Calculated properties

According to rev-vdW-DF2, an atomically thin sheet of ordered W0.5Mo0.5S0.25Te1.75 (remark: doubtful) has a workfunction of 4.65 eV. Measurements on AlN (P63mc) at ambient pressure find a volume of 10.43 Å³/atom (diffraction). At the PET-MAD-S 1.6 (machine-learned potential) level, hexagonal AlN (P-6m2) (under 3 GPa pressure) shows a V/N of 8.5 A^3/atom. At the MACE-MPA-0 (machine-learned potential) level, monoclinic BaWP2O8 (C2/m) shows a bulk modulus K of 55 GPa. At the DFT (r2SCAN) level, rhombohedral ScGaO3 (R32) shows an average electron effective mass of 0.50 m_e. According to HSE06@PBE, orthorhombic Ga2AlAs3 (Imm2) (uniaxial [010] strain of +1.6%, laterally clamped) has a theoretical electronic band gap of 1.46 eV. At the DFT-PBEsol level, rhombohedral PbZnTe2 (R-3m) (in the PbCdTe2 lattice) shows a Fermi-surface average of vF of 5.264 10⁵ m/s. At the DFT (LDA) level, hexagonal ordered W0.5Mo0.5O2 (P-6m2) (remark: doubtful: it includes the strain energy of another functional's geometry) shows a heat of formation of -2.30 eV per atom. According to DFT-PBE, tetragonal MgZrOs2C4 (P4mm) ((110) in-plane biaxial strain of +2%, no out-of-plane cell relaxation) has a theoretical electronic band gap of 0.00 eV. According to DFT-PBEsol, PbNbO3 (Pm-3m) has a V/N of 13.1 A^3/atom. According to DFT-PBE, orthorhombic ordered AlTa0.5Nb0.5O4 (Pnc2) (remark: doubtful: it includes the strain energy of another functional's geometry) has a heat of formation of -2.83 eV per atom. At the WC level, trigonal TiMoN (P3m1) shows an average DOS within approximately ±0.2 eV of the Fermi level of 0.396 states/eV per atom and a Fermi-surface average of vF of 4.999 10⁵ m/s. At the GW (G0W0 from LDA) level, perovskite KMgF3 (Pm-3m) (+2% biaxial strain in the (001) plane) shows a theoretical lowest direct band-gap energy E_dir of 11.75 eV. According to PBE+SOC, hexagonal WC (P-6m2) (on the lattice of WN) has an average DOS within approximately ±0.2 eV of the Fermi level of 0.134 states/eV per atom. According to PBE+D3(BJ), trigonal W3ReS6Se2 (P3m1) has a heat of formation of -0.73 eV per atom. At the DFT (LDA) level, BiCuSeO (P4/nmm) shows a theoretical lowest direct band-gap energy E_dir of 0.444 eV. At the PW91 level, tetragonal CoNi2Si6 (I4/mmm) shows an average DOS within approximately ±0.2 eV of the Fermi level of 0.150 states/eV per atom. At the DFT-PBEsol level, trigonal InGa2Sb3 (P3m1) shows a V/N of 30.6 A^3/atom. At the PET-MAD-S 1.6 (machine-learned potential) level, Mg5Se4Te (I-4m2) shows an elastic modulus C44 of 24.95 GPa, a Voigt-Reuss-Hill Poisson ratio ν_VRH of 0.330, a vL (polycrystal) of 4.471 km s⁻¹, a polycrystalline transverse sound velocity of 2.252 km s⁻¹ and a Debye characteristic temperature from elastic data of 248.4 K. At the DFT-PBEsol level, tetragonal Na2Mg2CS (P4mm) shows a bulk modulus K of 44 GPa. At the SevenNet-l3i5 (machine-learned potential) level, trigonal Ta2GeC (P3m1) shows a V/N of 16.7 A^3/atom. At the SevenNet-l3i5+D3(BJ) (machine-learned potential) level, monoclinic ordered K0.8Na0.2Cl (C2/m) ((001) plane strained biaxially by -2%) shows a V/N of 28.0 A^3/atom. At the HSE06@PBE level, rhombohedral B6N5As (R32) (under 1.5 GPa pressure) shows a theoretical lowest direct band-gap energy E_dir of 2.487 eV. According to DFT (LDA), cubic TiMoCo4 (F-43m) (+1.5% uniaxial deformation along [111]) has an average DOS within approximately ±0.2 eV of the Fermi level of 1.756 states/eV per atom. According to DFT-PBEsol, hexagonal Al5C3N (P6_3/mmc) has a direction-averaged hole mass mh (harmonic mean) of 0.698 m_e.